{"compound": "Nb3Ag2", "space_group": "Fmmm", "method": "r2SCAN meta-GGA", "average volume per atom [A^3/atom]": 17.7}
{"compound": "Ba2P", "space_group": "Fm-3m", "method": "rev-vdW-DF2", "lowest optical-branch frequency at the BZ center (negative for an imaginary mode) [1/cm]": 77.79}
{"compound": "AlBiO2", "space_group": "C2/m", "method": "DFT-LDA", "mean density of states in a window of roughly ±0.4 eV centred on E_F [states/eV per atom]": 0.140}
{"compound": "GaAsO4", "space_group": "I-4", "method": "GGA-PBEsol", "average electron effective mass [m₀]": 0.52}
{"compound": "Cd5STe4", "space_group": "R3m", "method": "MN12-SX", "computed energy band gap [eV]": 1.04}
{"compound": "Ba5Se4Te", "space_group": "I4/m", "system": "on the lattice of Sr5Se4Te", "method": "PET-OMat-S+D3(BJ) (machine-learned potential)", "lowest optical-branch frequency at the BZ center (negative for an imaginary mode) [1/cm]": 43.99}
{"compound": "Y10CuAu", "space_group": "I4/mmm", "method": "HSE06 hybrid DFT", "mean density of states in a window of roughly ±0.4 eV centred on E_F [states/eV per atom]": 1.166}
{"compound": "SrAlInSnO6", "space_group": "R3", "method": "r2SCAN meta-GGA", "average volume per atom [A^3/atom]": 12.2}
{"compound": "Mg6RuIn2", "space_group": "P-62m", "method": "MACE-MPA-0 (machine-learned potential)", "lowest optical-branch frequency at the BZ center (negative for an imaginary mode) [1/cm]": 38.24}
{"compound": "ordered PbS0.5Se0.5", "space_group": "I4_1/amd", "system": "at 3 GPa", "method": "AM05", "remark": "without LO-TO splitting", "ω_max(Γ) [1/cm]": 195}
{"compound": "HfTiNbSe6", "space_group": "R3", "method": "rev-vdW-DF2", "average volume per atom [A^3/atom]": 22.9}
{"compound": "beta-zinc diphosphate", "lab value": "Zn2P2O7 (C2/c): volume = 11.02 Å³/atom (350 K, diffraction)", "method": "SevenNet-l3i5 (machine-learned potential)", "average volume per atom [A^3/atom]": 11.2}
{"compound": "Sr2SnPbO6", "space_group": "Cm", "method": "GGA-PBEsol", "Voigt–Reuss–Hill shear modulus [GPa]": 29.04, "Young's modulus (Voigt–Reuss–Hill average) [GPa]": 79.50, "Γ-point frequency of the computational cell's topmost phonon branch [1/cm]": 639.0, "alloy formation enthalpy from the C2/m parent compounds SrSnO3 and SrPbO3 [meV atom⁻¹]": 2.322, "Poisson's ratio (Hill)": 0.369, "polycrystalline longitudinal sound velocity [km/s]": 4.689}
{"compound": "Mg4GeSe5", "space_group": "I4/m", "system": "+1% biaxial strain in the (001) plane", "method": "GGA-PBEsol", "strain energy E_s [meV atom⁻¹]": 1.881, "⟨σ_∥⟩ (tension positive) [GPa]": 1.427}
{"compound": "YCuIn", "space_group": "P63/mmc", "method": "LDA (VWN)", "mean density of states in a window of roughly ±0.2 eV centred on E_F [states/eV per atom]": 0.642}
{"compound": "CaAu2GaGe", "space_group": "I4mm", "system": "on the lattice of CaRh2GaGe", "method": "GGA-PBEsol", "basal-plane resistivity due to electron-phonon scattering at 300 K [μΩ cm]": 22.13, "ρ_c (phonon-limited, 300 K) [μΩ cm]": 16.48, "λ_e-ph": 0.546, "electronic mean free path ℓ at 300 K [nm]": 6.380}
{"compound": "InGa4As4Sb", "space_group": "Cm", "method": "r2SCAN meta-GGA", "directionally averaged hole effective mass (harmonic mean) [m₀]": 0.072}
{"compound": "Na4ZnAs2", "space_group": "R-3m", "system": "-0.8% biaxial strain in the (0001) plane", "method": "r2SCAN meta-GGA", "strain energy E_s [meV atom⁻¹]": 0.604, "⟨σ_∥⟩ (tension positive) [GPa]": -0.462}
{"compound": "AcInTe2", "space_group": "P2_1/m", "method": "r2SCAN meta-GGA", "formation energy [eV per atom]": -1.33}
{"compound": "ordered Ge0.25Si0.75O2", "space_group": "P2/m", "method": "PET-OMAD-S (machine-learned potential)", "remark": "without LO-TO splitting", "ω_max(Γ) [1/cm]": 937}
{"compound": "monoclinic barium bismuth oxide", "space_group": "C2/m", "method": "SevenNet-l3i5 (machine-learned potential)", "lowest optical-branch frequency at the BZ center (negative for an imaginary mode) [1/cm]": 48.46}
{"compound": "Hf2NbAl", "space_group": "P4/mmm", "method": "MACE-MPA-0 (machine-learned potential)", "C44 [GPa]": 91.15, "Poisson's ratio (Hill)": 0.316, "polycrystalline longitudinal sound velocity [km/s]": 4.519, "transverse elastic wave velocity in the polycrystal [km/s]": 2.345, "Debye temperature from elastic wave velocities [K]": 292.0}
{"compound": "HfV2PtS8", "space_group": "C2/m", "system": "on the lattice of HfSn2PtS8", "method": "HSE06 hybrid DFT", "remark": "doubtful", "computed energy band gap [eV]": 0.73}
{"compound": "Mg5SeTe4", "space_group": "I-4m2", "system": "-2% biaxial strain in the (001) plane", "method": "r2SCAN meta-GGA", "cell parameter a [Å]": 4.420, "c lattice constant [Å]": 32.46, "crystal density [g/cm³]": 3.723, "avg. NN distance r_NN [Å]": 2.727, "smallest first-neighbour distance of tellurium [Å]": 2.772, "largest Te–ligand distance in the first coordination shell [Å]": 2.778}